Formula  Space group  System  expt.  Theory  Remark  Result
rocksalt tantalum carbide  -  uniaxial strain ∥ [111]: +0.75%  -  DFT (PBE)  -  electronic DOS g(E<sub>F</sub>) 0.322 states/eV per atom; avg. Fermi velocity v<sub>F</sub> 9.581 10⁵ m/s; stress along the uniaxial loading direction (positive for tension) 3.188 GPa
KNa5NiO4  Cc  -  -  PBE+U  -  largest local magnetic moment (spin contribution) 1.720 μ_B
ZrNbCN  P4/mmm, tetragonal  +2.4% biaxial strain parallel to (001)  -  DFT-LDA  -  density of states within about 0.2 eV of the Fermi energy 0.371 states/eV per atom; avg. Fermi velocity v<sub>F</sub> 7.715 10⁵ m/s
tungsten disulfide  -  sheet, uniaxially strained by +1.5% along a shortest lattice vector  -  DFT-LDA  -  density of states within about 0.2 eV of the Fermi energy 0.276 states/eV per atom
gallium aluminum nitride (Ga<sub>2</sub>AlN<sub>3</sub>)  P3m1, trigonal  -  Ga2AlN3 (alloy, P63mc): band gap = 4.09 eV (film, photoluminescence peak)  HSE06@PBE  -  calculated E<sub>g</sub> 3.7 eV
europium lead telluride (EuPbTe<sub>2</sub>)  R-3m, rhombohedral  -  -  SevenNet-0 (machine-learned potential)  -  E<sub>form</sub> -1.1 eV/atom
InB<sub>2</sub>AlN<sub>4</sub>  P3m1, trigonal  -  -  DFT (PBE)  -  lowest optical phonon frequency at Γ (imaginary shown as negative) 85.03 1/cm
Nb<sub>2</sub>Cr<sub>2</sub>CN  P4mm, tetragonal  -1.5% biaxial strain parallel to (001)  -  DFT (PBEsol)  -  density of states within about 0.2 eV of the Fermi energy 0.372 states/eV per atom; E<sub>strain</sub> 11.13 meV per atom; mean biaxial stress (tension positive) -11.10 GPa
strontium iodide  Fm-3m, cubic  -  -  DFT (PBE)  -  hole effective mass (harmonic mean over directions) 0.637 m₀
CsCl-type rubidium iodide  Pm-3m, cubic  -  RbI (Fm-3m): volume = 49.47 Å³/atom (diffraction)  DFT (r2SCAN)  -  average volume per atom 44 A^3/atom
SZO  R3m, rhombohedral  -  -  DFT (PBE)  doubtful: the cell is unstable against strain in DFT  elastic tensor component C<sub>11</sub> 233.3 GPa; elastic tensor component C<sub>12</sub> 110.8 GPa; elastic tensor component C<sub>13</sub> 91.09 GPa; elastic tensor component C<sub>33</sub> 203.8 GPa; elastic tensor component C<sub>44</sub> -937.6 GPa
HfTi4N5  I4/m  +3% uniaxial strain along [001], other dimensions held  -  DFT (r2SCAN)  -  average nearest-neighbor distance ⟨d<sub>NN</sub>⟩ 2.111 Å; shortest Ti–neighbor distance in the first coordination shell 2.097 Å; longest Ti–neighbour distance in the first coordination sphere 2.222 Å
Zn3InAlO6  R3m  -2.4% uniaxial strain along [1-100]  -  DFT (r2SCAN)  -  E<sub>strain</sub> 3.328 meV per atom; stress along the uniaxial loading direction (positive for tension) -3.698 GPa
HfNbCN  P4/mmm  on the lattice of TiNbCN  -  PET-OMAD-S (machine-learned potential)  -  elastic tensor component C<sub>44</sub> 125.5 GPa; Poisson's ratio (Voigt–Reuss–Hill average) 0.289; isotropic aggregate V<sub>P</sub> 7.403 km/s; aggregate shear-wave velocity V<sub>S</sub> 4.033 km/s; Debye temperature from elastic constants 616.9 K
Au5Pd3Sn8  P-3m1  +0.75% biaxial strain in the (0001) plane  -  DFT (PBEsol)  -  density of states within about 0.4 eV of the Fermi energy 0.392 states/eV per atom; E<sub>strain</sub> 1.054 meV per atom; mean biaxial stress (tension positive) 1.022 GPa
SiO2  P6222  -1.2% biaxial strain in the (0001) plane  SiO2 (amorphous): electron mass = 0.5 m_e (film, tunnelling effective mass, thermally grown thin oxide, Fowler-Nordheim tunnelling)  DFT (r2SCAN)  -  electron band mass 0.52 m₀